Simulation summary

PBEsol+U run on ilmenite NiTiO3 [R-3] finished: maximum local spin moment = 1.786 Bohr magnetons; vs experiment: ordered moment = 2.25 μB (powder, for Ni, neutron diffraction)
GGA-PBEsol run on Cs2TiPCl [P-6m2], (11-20) surface, 4.3 Å film finished: maximum local spin moment = 1.278 Bohr magnetons
WC run on ZrSi5N8 [I-4], vanadium-for-silicon substitution (site 1 of 2), 1 in 10 finished: maximum local spin moment = 0.647 Bohr magnetons
rSCAN run on CsRbNi2Cl6 [P-6m2] finished: maximum local spin moment = 1.568 Bohr magnetons
GGA-PBE run on LaCeBr6 [P-6] finished: maximum local spin moment = 0.994 Bohr magnetons
GGA-PBE run on TiTaO4(110) surface [I41md], 7.1 Å film finished: maximum local spin moment = 0.100 Bohr magnetons
r²SCAN run on HfVO4 [P21] finished: maximum local spin moment = 0.848 Bohr magnetons
r²SCAN run on CoSnO3 [R-3] finished: maximum local spin moment = 2.625 Bohr magnetons
GGA-PBE run on LiCoF4 [P21/c], point defect Vac_Li (q = 0), 36-atom cell (remark: not the ground state) finished: maximum local spin moment = 2.813 Bohr magnetons
optB88-vdW run on hexagonal perovskite RbNiCl3 (remark: not the ground state) finished: maximum local spin moment = 1.431 Bohr magnetons; vs experiment: ordered moment = 1.2 μB (for Ni, neutron diffraction)
PBE+D3(BJ) run on MnBiSbTe4 [R3m], sheet, 2 layers finished: maximum local spin moment = 4.143 Bohr magnetons
revPBE run on K2MnTe2 [Ibam] finished: maximum local spin moment = 4.553 Bohr magnetons
GGA-PBE run on Ta2O5 [Cmmm], point defect N_O (site 3 of 3), 10% N (remark: doubtful) finished: maximum local spin moment = 0.463 Bohr magnetons
GGA-PBEsol run on YMn2GeC(100) surface [Cmcm], 5.6 Å film (remark: doubtful) finished: maximum local spin moment = 1.995 Bohr magnetons
r²SCAN run on BaC2N2S2 [C2/c], point defect Vac_C (q = 0), 28-atom cell (remark: doubtful) finished: maximum local spin moment = 0.740 Bohr magnetons
rVV10 run on GeCr2SiSe6 [R3] finished: maximum local spin moment = 2.841 Bohr magnetons